First-principles data

Compound, Symmetry, System, expt., Functional, Remark, Maximum zone-center phonon frequency (no LO-TO splitting) [cm-1]
Cd3SSeTe, P3m1, -, -, DFT (PBEsol), without LO-TO splitting, 263
AuBr, -, "two-dimensional structure, +2% biaxial strain in its plane", -, r2SCAN meta-GGA, without LO-TO splitting, 240
SnO, -, "two-dimensional structure, -1% biaxial strain in its plane", -, DFT-LDA, without LO-TO splitting, 589
rhombohedral WS2, -, "-4.5% biaxial strain in the (0001) plane, other dimensions held", "WS2 (P63/mmc): highest zone-centre phonon 438 cm⁻¹ (at 300 K, by infrared reflectance, on a pressed pellet)", PBE+D3(BJ), without LO-TO splitting, 451
CdZnSSe, P3m1, -, -, PET-OMAD-S (machine-learned potential), without LO-TO splitting, 275
TaWS4, -, "two-dimensional structure, -0.75% uniaxial strain in its plane, at right angles to a shortest lattice vector", -, MACE-MPA-0 (machine-learned potential), without LO-TO splitting, 384
rock-salt ScN, Fm-3m, +4.5% biaxial strain in the (001) plane, "ScN (Fm-3m): highest zone-centre phonon 340.7 cm⁻¹ (film, spectroscopic ellipsometry)", SCAN, without LO-TO splitting, 363
Sc2InGaO6, "R3, no. 146", -, -, DFT (PBEsol), without LO-TO splitting, 637
cubic ZrO2, Fm-3m, at 5 GPa, "ZrO2 (monoclinic, P21/c) at ambient pressure: highest zone-centre phonon 757 cm⁻¹ (highest Raman-active mode, Raman spectroscopy)", DFT (PBE), without LO-TO splitting, 566
PtNiGeSi, "P4mm, no. 99", -, -, PET-OMat-S (machine-learned potential), without LO-TO splitting, 290
cinnabar-type HgSe, "P3_221, no. 154", +0.75% biaxial strain in the (0001) plane, "unstrained HgSe (F-43m): highest zone-centre phonon 133 cm⁻¹ (90 K, Raman scattering)", PBE+D3(BJ), without LO-TO splitting, 210
ZrWS4, "P2/m, no. 10", -, -, rVV10, without LO-TO splitting, 349
AuZn3, "Pm-3m, no. 221", -, -, DFT (PBE), without LO-TO splitting, 166
GeZr2O6, C2, -, -, rigid-ion Morse (force field), doubtful: it relaxed to a cell whose proportions differ from the given one's by over 8%; without LO-TO splitting, 974
Ca2AlTaO6, "P4/mmm, no. 123", -, -, DFT (PBEsol), without LO-TO splitting, 820
CaFCl, P63/mmc, -, -, r2SCAN meta-GGA, without LO-TO splitting, 350
rock-salt SrSe, Fm-3m, -, zone-centre TO phonon 141 cm⁻¹, DFT-LDA, without LO-TO splitting, 144
CuNbO3, Cmcm, -, -, MACE-MPA-0 (machine-learned potential), without LO-TO splitting, 804
TaSiC2, "P3m1, no. 156", -, -, DFT (PBE), without LO-TO splitting, 768
Zn2SSe, "P3m1, no. 156", -, -, SevenNet-0 (machine-learned potential), without LO-TO splitting, 261
InAlSb2, "P-4m2, no. 115", at 8 GPa, -, r²SCAN+D3(BJ), without LO-TO splitting, 360
CdHgZn2S4, "P3m1, no. 156", -1.2% biaxial strain in the (0001) plane, -, SevenNet-0 (machine-learned potential), without LO-TO splitting, 302
AlNbO4, "Cmmm, no. 65", +1% uniaxial strain along [001], -, DFT (PBE), without LO-TO splitting, 805
Ga2BAs3, P3m1, -, -, MACE-MPA-0 (machine-learned potential), without LO-TO splitting, 420